First-principles data

At the r2SCAN level, WMn2P12 (C2/c, monoclinic) shows an atomic volume of 14.4 Å³ per atom.
According to r2SCAN, Tl2HgHfSe4 (C2/c, monoclinic) has an atomic volume of 27.9 Å³ per atom.
At the r2SCAN+rVV10 level, AcHO (R-3m, rhombohedral) shows an atomic volume of 17.5 Å³ per atom.
At the r2SCAN level, ScPd4H2 (I4/m, tetragonal) shows an atomic volume of 12.3 Å³ per atom.
At the PBE level, Y2TiSb3 (R-3m, rhombohedral) shows an atomic volume of 27.4 Å³ per atom.
At the r2SCAN level, CaPb2O3 (Immm, orthorhombic) shows an atomic volume of 16.4 Å³ per atom.
At the r2SCAN level, BaMn2As2 (barium manganese arsenide) (I4/mmm, tetragonal) shows an atomic volume of 23.4 Å³ per atom.
According to r2SCAN, SrMg4Ge (Cmcm) has an atomic volume of 24.6 Å³ per atom.
At the r2SCAN+rVV10 level, Na3AlF6 (P-31c) (no spin) shows an atomic volume of 12.6 Å³ per atom. As measured, Na3AlF6 (P21/c) has a volume of 11.75 Å³/atom (diffraction).
According to r2SCAN+rVV10, TiSnF6 (R-3) has an atomic volume of 12.4 Å³ per atom.
According to r2SCAN, BiHfOF5 (P21/m) has an atomic volume of 13.9 Å³ per atom.
At the r2SCAN level, ScTaC2 (R-3m, rhombohedral) shows an atomic volume of 11.7 Å³ per atom.
At the r2SCAN level, ZnSO4 (zinc sulfate) (I-4, tetragonal) shows an atomic volume of 14.9 Å³ per atom. In experiments on ZnSO4 (Pnma), the volume is 11.48 Å³/atom (diffraction).
At the r2SCAN level, ErYbMg2 (P4/mmm) shows an atomic volume of 27.4 Å³ per atom.
At the r2SCAN+rVV10 level, K2SnTe5 (I4/mcm) shows an atomic volume of 34.4 Å³ per atom.
According to vdW-DF3-opt2, β-zirconium diiodide has an atomic volume of 31.4 Å³ per atom. In the lab, ZrI2 (Pmn21) shows a volume of 31.73 Å³/atom (diffraction).
According to r2SCAN+rVV10, RbOCN (rubidium cyanate) (Ima2, orthorhombic) has an atomic volume of 17.5 Å³ per atom.
According to r2SCAN+rVV10, Ag2SnBr6 (P-31m, trigonal) has an atomic volume of 29.2 Å³ per atom.
At the r2SCAN+rVV10 level, RbH (rubidium hydride) (Pm-3m, cubic) shows an atomic volume of 22.0 Å³ per atom. When RbH (Fm-3m) is measured, the volume is 27.35 Å³/atom (298 K, diffraction).
According to r2SCAN, HoBiCd2O6 (R3, rhombohedral) has an atomic volume of 13.8 Å³ per atom.
At the r2SCAN+rVV10 level, Rb2AuRhF6 (Fm-3m, cubic) shows an atomic volume of 16.4 Å³ per atom.
At the r2SCAN+rVV10 level, NaBa4TlN2 (Amm2, orthorhombic) shows an atomic volume of 31.1 Å³ per atom.
According to r2SCAN, Mg5InGa (P4/mmm, tetragonal) has an atomic volume of 22.0 Å³ per atom.
At the r2SCAN level, Ca2IrSiI (R3m) shows an atomic volume of 25.8 Å³ per atom.
At the r2SCAN level, In4SiF8 (P-1, triclinic) shows an atomic volume of 16.9 Å³ per atom.
According to r2SCAN+rVV10, K2SiP2 (Ibam, orthorhombic) has an atomic volume of 26.6 Å³ per atom.
At the r2SCAN level, Nd2MgTi4O12 (Pm, monoclinic) shows an atomic volume of 11.9 Å³ per atom.
At the r2SCAN level, MgCu4P2 (R-3m, rhombohedral) shows an atomic volume of 13.7 Å³ per atom.
According to r2SCAN, TlBaO3 (Imma, orthorhombic) has an atomic volume of 15.8 Å³ per atom.
At the r2SCAN level, CoPtO2 (platinum cobaltate) (P6_3/mmc, hexagonal) shows an atomic volume of 10.2 Å³ per atom.
According to r2SCAN+rVV10, Lu2CI2 (P-3m1, trigonal) has an atomic volume of 25.2 Å³ per atom.
According to PBEsol, Pt2Be2Si (P-3m1, trigonal) has an atomic volume of 13.4 Å³ per atom.